Calculated properties

| compound | symmetry | system | lab value | functional | remark | result |
|---|---|---|---|---|---|---|
| SrZnO2 (strontium zinc oxide) | I-42d, no. 122 | - | - | HSE06 | - | net spin moment 0.00 Bohr magnetons per atom |
| Gd3Mg2NO11Si3 | F222, no. 22 | - | - | r2SCAN | - | bulk elastic modulus 162 GPa |
| MnIrB | Cmcm | - | - | r2SCAN | the magnetic order is undecided | net spin moment 1.07 Bohr magnetons per atom |
| TeClF5 | P1 | - | - | DD-r²SCANH with spin-orbit coupling | - | minimum direct energy gap less the fundamental gap with the dielectric-dependent hybrid DD-r²SCANH 0.02 eV |
| Ba7SnV16O40(SeO3)8 | Pm | - | - | r2SCAN | - | net spin moment 0.00 Bohr magnetons per atom |
| CuZr2N2S2 | R3m | - | - | r2SCAN | - | mean atomic volume 15.6 Å^3/atom |
| AlHfRe3Sc | P-3m1, no. 164 | - | - | r2SCAN | - | density 13.20 g/cm^3; energy relative to competing phases -5 meV atom⁻¹; atomisation energy per atom 6.60 eV per atom; density of states at the Fermi level 0.46 per eV per atom |
| AsO5Ta | Pnma, no. 62 | - | - | HSE06 | - | computed E_g^dir 5.64 eV |
| LuIn3O6 | Ia-3 | - | - | HSE06 | - | computed E_g^dir 3.25 eV; computed SOC-corrected band gap 3.19 eV; density 7.66 g/cm^3; energy relative to competing phases 31 meV atom⁻¹ |
| Ac3Cu4Si4 | Immm, no. 71 | (001)-oriented surface | - | PBEsol | - | γ_surf 0.50 J m-2 |
| Ga11N12Zn | P31m, no. 157 | - | - | r2SCAN | - | net spin moment 0.00 Bohr magnetons per atom |
| Co4LuSi2 | P4_2/mnm, no. 136 | - | - | r2SCAN | - | mean atomic volume 12.9 Å^3/atom |
| wurtzite aluminum phosphide | - | - | - | r²SCAN+rVV10 | - | mean atomic volume 20.5 Å^3/atom |
| Li3LaAs2 | Pmn21 | (100) surface | - | r2SCAN | - | γ_surf 0.71 J m-2 |
| I7Sc6TaTe7 | R32, no. 155 | - | - | optB86b-vdW | the magnetic order is undecided | highest magnetic moment on any atom 0.85 μ_B; μ_0M_s 0.03 T; absolute DOS spin polarization at E_F 99 % |
| Mo3Te8W | P6_3/mmc, no. 194 | - | - | r²SCAN+rVV10 | - | net spin moment 0.00 Bohr magnetons per atom |
| MnO6Ti2 | Cmmm, no. 65 | - | - | HSE06 | - | computed E_g^dir 1.84 eV |
| CuAlTe2 | Pmc21 | interstitial H | - | r²SCAN, against HSE06's band edges | - | donor ionization energy 1.30 eV; acceptor transition level relative to the valence band maximum 0.40 eV; depth ΔE of the deepest defect level from the closer of E_c and E_v 0.40 eV; formation energy of interstitial H⁺ with the Fermi level at the valence band maximum 1.46 eV |
| BTe3W | P-3m1, no. 164 | - | - | r²SCAN+D4 | - | net spin moment 0.00 Bohr magnetons per atom |
| CIrY3 | Cmcm, no. 63 | - | - | r2SCAN | - | bulk elastic modulus 97 GPa |
| O16P4PbSn3 | P2_1, no. 4 | - | - | PBEsol | - | bulk elastic modulus 52 GPa |
| AgP3S6Zr6 | P-31m, no. 162 | - | - | r2SCAN | - | bulk elastic modulus 58 GPa |
| HgO6Sb2 | P-31m, no. 162 | - | - | HSE06 | - | computed E_g^dir 2.97 eV; computed SOC-corrected band gap 2.09 eV |
| hcp rhenium | P6_3/mmc, no. 194 | without spin polarization | Re (P63/mmc): volume 14.71 Å³/atom (diffraction) | r2SCAN | - | mean atomic volume 14.7 Å^3/atom |
| CuCrP2S6 | P21/c | - | - | HSE06 | - | computed E_g^dir 2.32 eV |
| TlBO3 | Pnma | (100) surface | - | r²SCAN+rVV10 | about 0.4 eV less on a face of like energy | ionisation energy I at the semilocal level 7.32 eV; semilocal EA 6.10 eV |
| AlCu3Lu3Si2 | Cmc2_1, no. 36 | - | - | r2SCAN | - | ΔE_f -0.59 eV per atom |
| Mo2O3 | Pbcn | - | - | HSE06 | - | computed E_g^dir 1.82 eV; density 7.55 g/cm^3 |
| Mg2Fe3Ni9P7 | P-6 | - | - | r2SCAN | - | mean atomic volume 11.7 Å^3/atom |
| Bi7LaSe12 | P2_1/m, no. 11 | - | - | r²SCAN+rVV10 | - | mean atomic volume 28.2 Å^3/atom |
| CoFeMnSi | F-43m, no. 216 | - | - | r2SCAN | - | density 7.63 g/cm^3; energy relative to competing phases 71 meV atom⁻¹; atomisation energy per atom 4.63 eV per atom; density of states at the Fermi level 0.30 per eV per atom |
| CsRh4GeSiAs | P4/nmm | - | - | r2SCAN | - | mean atomic volume 20.6 Å^3/atom |